Calculated properties

Pb₂Sn₄Se₃Te₃ (space group P2/m, monoclinic), neutral tellurium on the lead site (Te_Pb) (next to 2 Se and 4 Te), 24-atom supercell, elemental reference states by PBEsol -> defect formation energy 1.42 eV
ZrPtS₂Se₂ (space group P3m1, trigonal), vanadium atom occupying a zirconium lattice site, substitution level 1/4 by LDA -> density of states within about 0.4 eV of the Fermi level 0.271 states/eV per atom, spin polarisation near the Fermi level 42.47 %, net spin moment of the cell 1.206 μB, largest spin moment on one atom 1.146 μB
beta-silicon nitride, (0001) surface, thickness t = 4.4 Å by PW91 (remark: doubtful: it includes the strain energy of another functional's geometry) -> surface energy 2.82 J/m² [experimental value: Si3N4 (phase not stated): mean surface energy 1.8 J/m² (clean powder)]
TiVSi₄ (space group P2/c, monoclinic), neutral vacancy on the vanadium sublattice (v_V), 24-atom supercell, elemental reference states by WC (remark: doubtful: it includes the strain energy of another functional's geometry) -> defect formation energy 3.26 eV
PdNi (space group C2/m), (100) surface, 4.3 Å film by MEAM (force field) -> surface energy 1.47 J/m²
HfZr₃ (space group P6̄m2, hexagonal) by LDA (VWN) -> calculated band gap 0.00 eV
Ni (nickel) (space group Fm3̄m, cubic), substitutional zinc (Zn_Ni), substitution level 1/27 by PBE -> density of states within about 0.4 eV of the Fermi level 1.433 states/eV per atom, spin polarisation near the Fermi level -64.16 %, largest spin moment on one atom 0.682 μB
Ga₄Bi₃Sb (space group I4mm, tetragonal) by PBE -> bulk modulus 34 GPa
anatase HfO2 (space group I41/amd), (100) surface, 8.0 Å film by r²SCAN -> surface energy 1.20 J/m²
WS₂ (tungsten disulfide) (space group P6₃/mmc, hexagonal), two-dimensional structure, 3L by HSE06 -> calculated band gap 1.72 eV [experimental value: WS2 (monolayer, P63/mmc): optical gap 1.97 eV (monolayer, photoluminescence)]
WNbSi₄ (space group I4₁/amd, tetragonal), (001) surface, thickness t = 4.0 Å by PBEsol -> work function 4.43 eV
GaAlSb2 (space group R3m), (11-20) surface, 4.3 Å film by LDA -> calculated smallest direct gap 1.431 eV